DFT results

Compound, Symmetry, System, Theory, Remark, Result, expt.
cubic gallium antimonide, -, biaxially strained by +1.6% in the (110) plane, LDA, without LO-TO splitting, ω_max(Γ) 222 cm⁻¹, "unstrained GaSb (zinc blende, F-43m): highest zone-centre phonon = 225.6 cm⁻¹ (Raman scattering)"
trigonal ordered In0.5Ga0.5S0.75Se0.25, "P3m1, No. 156", -, HSE06@PBE, -, computed bandgap 1.59 eV, -
In2AlAs3, I-4m2, -1% uniaxial strain along [110], GGA-PBEsol, without LO-TO splitting, ω_max(Γ) 344 cm⁻¹, -
YAlO3, R-3c, at 4 GPa, GGA-PBEsol, -, atomic volume 9.9 Å^3/atom, YAlO3 (P63/mmc) at ambient pressure: volume = 12.34 Å³/atom (diffraction)
trigonal SnTaS4, "P-3m1, No. 164", -, GGA-PBE, -, density of electronic states g(E) within roughly 0.2 eV on either side of the Fermi level 0.318 states/eV per atom, -
orthorhombic ordered Si0.5Ge0.5, "Pmma, No. 51", -, GGA-PBE, -, lowest zone-center optical phonon frequency (negative if imaginary) 98.80 cm⁻¹, -
trigonal NiCo10Fe3, "P3m1, No. 156", -, GGA-PBEsol, -, heat of formation 0.04 eV/atom, -
Ca2ScVO6, I4/m, -, r²SCAN+rVV10, -, effective mass of electrons 1.04 m_e, -
tetragonal ordered AlP0.25As0.75, "P-4m2, No. 115", -, GGA-PBEsol, -, direction-averaged hole mass m_h (harmonic mean) 0.280 m_e; isotropic shear modulus μ (Hill approximation) 40.91 GPa; E_Hill 104.0 GPa; elastic stiffness coefficient c11 138.7 GPa; elastic stiffness coefficient c12 31.75 GPa, -
cubic TaGaBa2O6, "Fm-3m, No. 225", -, LAK, -, atomic volume 13.5 Å^3/atom, -
trigonal carbon dioxide (CO2), "P3121, No. 152", -, MACE-MPA-0 (machine-learned potential), -, atomic volume 7.4 Å^3/atom, "CO2 (Pa-3): volume = 14.82 Å³/atom (150 K, diffraction)"
CuInSiO4, I212121, at 3 GPa, PET-OMat-S (machine-learned potential), doubtful: it relaxed to a cell whose proportions differ from the given one's by over 8%, atomic volume 12.4 Å^3/atom, -
SnGaSbS4, -, sheet, HSEsol, doubtful, IP 5.41 eV, -
hexagonal RuMnAs, "P-62m, No. 189", at a pressure of 6 GPa, LDA, -, density of electronic states g(E) within roughly 0.2 eV on either side of the Fermi level 0.759 states/eV per atom; near-E_F spin polarization -10.67 %; maximum local spin moment 3.204 Bohr magnetons, -
monoclinic GeSiSb2O, "Cc, No. 9", -, GGA-PBEsol, -, "isotropic shear modulus μ (Hill approximation) 16.00 GPa; E_Hill 38.51 GPa; Hill-averaged Poisson ratio 0.203; speed of sound (longitudinal, polycrystalline) 2.919 km s⁻¹; polycrystalline transverse sound velocity 1.782 km s⁻¹; Debye temperature from elastic constants 203.8 K", -
HCl, I4mm, -, rev-vdW-DF2, -, "computed direct gap E_g,dir 5.075 eV", -